crystal & symmetry & functional & result & lab value \\
\hline
2H-molybdenum(IV) telluride & - & r²SCAN & cell volume per atom 27 Å^3/atom & volume 24.96 Å³/atom (diffraction) \\
BaCu2Ga & P63/mmc & r2SCAN+rVV10 & formation energy from the elements -0.2 eV/atom & - \\
TaPt2 & Immm & r²SCAN & cell volume per atom 16 Å^3/atom & TaPt2 (Cmcm): volume 15.90 Å³/atom (diffraction) \\
cadmium monosulfide & No. 166 & HSE06+D3 & cell volume per atom 24 Å^3/atom & CdS (F-43m): volume 24.81 Å³/atom (diffraction) \\
Sn$_5$SiO$_4$(PO$_4$)$_2$ & No. 45 & DD-r2SCANH with spin-orbit coupling & calculated bandgap energy 5.3 eV & - \\
CsNaLi3Cl5 & Pm & PBEsol & formation energy from the elements -1.9 eV/atom & - \\
LiPd2Si2 & I4/mmm & PET-OMAD, quasi-harmonic to first order, on a structure that the potential relaxed and DFT didn't & average linear thermal expansion coefficient at 300 K (machine-learning potential) 14.5 ppm/K; average Grüneisen parameter at 300 K from a machine-learning potential 1.72; thermal pressure coefficient at 300 K from a machine-learning potential 4.04 MPa/K; MLIP-predicted coefficient of thermal expansion α$_a$ at 300 K 57.8 ppm/K; coefficient of thermal expansion in the b direction at 300 K calculated with a machine learning interatomic potential 57.8 ppm/K; thermal expansion coefficient along the c axis at 300 K from a machine-learned potential -72.0 ppm/K & - \\
La$_3$Th & No. 123 & linear response in PBEsol & EPC constant λ 1.84 & - \\